Computed values

According to PBEsol, HfSiO4 (F-43m) (-3.6% uniaxial strain along [111], other dimensions held) has a theoretical minimum direct band gap of 4.926 eV.
According to HSEsol, InCuS2 (P3m1) has a theoretical minimum direct band gap of 1.553 eV. In the lab, InCuS2 (chalcopyrite, I-42d) shows a band gap of 1.55 eV (single crystal, optical absorption).
At the PBE level, SrLaGaO4 (I4mm) (+1.5% biaxial strain in the (110) plane, other dimensions held) shows a theoretical minimum direct band gap of 3.533 eV.
According to HSE06@PBE, CaCdAsBr (Pmm2) has a theoretical minimum direct band gap of 2.062 eV.
At the optB88-vdW level, Al₃As₅Ga₃N (Pmm2) (+1.6% (001) biaxial strain) shows a theoretical minimum direct band gap of 0.599 eV.
According to HSE06, a 2D sheet of S₃Sb₂ has a theoretical minimum direct band gap of 1.440 eV.
At the r2SCAN+D3(BJ) level, ordered Ge₀.₅Si₀.₅C (P-6m2) (+1% uniaxial strain parallel to [0001]) shows a theoretical minimum direct band gap of 1.953 eV.
According to HSE06@PBE, ordered Ge₀.₃Si₀.₇ (Imm2) has a theoretical minimum direct band gap of 1.363 eV.
According to HSE06, CdHgSeTe (R3m) has a theoretical minimum direct band gap of 0.288 eV.
According to HSEsol, AlAs₃Ga₂ (P3m1) has a theoretical minimum direct band gap of 1.294 eV.
According to LDA, ordered Ge₀.₂₅Si₀.₇₅ (R3m) has a theoretical minimum direct band gap of 1.243 eV.
At the PBE0@PBE level, BBe₂F₂O₃Rb (R32) (-3.6% biaxial strain parallel to (0001), zero out-of-plane strain) shows a theoretical minimum direct band gap of 8.727 eV. In experiments on unstrained BBe2F2O3Rb (R32), the optical gap is 8.18 eV (UV absorption edge).
At the HSE06@PBE level, beta-quartz O₂Si (+3% (0001) biaxial strain) shows a theoretical minimum direct band gap of 7.585 eV. Measurements on unstrained O2Si (P42/mnm) find an optical gap of 8.75 eV (single crystal, 290 K, optical absorption threshold).
At the LDA level, GeSc₂SeTe₃ (Imm2) (+1.5% uniaxial strain parallel to [010]) (remark: doubtful: the gap is so narrow that the bands may be crossed or inverted) shows a theoretical minimum direct band gap of 0.154 eV.
According to LDA+U, MgO₂Sn (P4mm) has a theoretical minimum direct band gap of 1.814 eV.
At the PBEsol level, O₃PbS (P2₁/m) (+0.75% (010) biaxial strain) shows a theoretical minimum direct band gap of 3.247 eV.
At the PBEsol level, Na5AlSe2S2 (P21) shows a theoretical minimum direct band gap of 2.388 eV.
At the vdW-DF-C09 level, Al₃AsIn₅P₇ (Cm) (+3% biaxial strain parallel to (001), zero out-of-plane strain) shows a theoretical minimum direct band gap of 0.988 eV.
According to HSE06, Rb2PtI6 (Fm-3m) (-3% biaxial strain in the (001) plane) has a theoretical minimum direct band gap of 0.937 eV. As measured, unstrained Rb2PtI6 (Fm-3m) has a band gap of 1.33 eV (powder).
At the HSE06@PBE level, Cd₅S₃Se₃Zn (P3m1) (+1% biaxial strain parallel to (0001), zero out-of-plane strain) shows a theoretical minimum direct band gap of 1.473 eV.
According to PBE+D3(BJ), AlBN₂ (P-3m1) has a theoretical minimum direct band gap of 2.125 eV.
At the TPSS level, GeI₃Rb (Pm-3m) (constrained to the CsGeI₃ lattice) shows a theoretical minimum direct band gap of 0.668 eV.
According to PBEsol, a 2D sheet of ordered W₀.₅Mo₀.₅S₂ (under an in-plane biaxial strain of +1%) has a theoretical minimum direct band gap of 1.585 eV.
According to HSE06@PBE, ordered GaP₀.₆₂₅As₀.₃₇₅ (Pm) has a theoretical minimum direct band gap of 1.645 eV.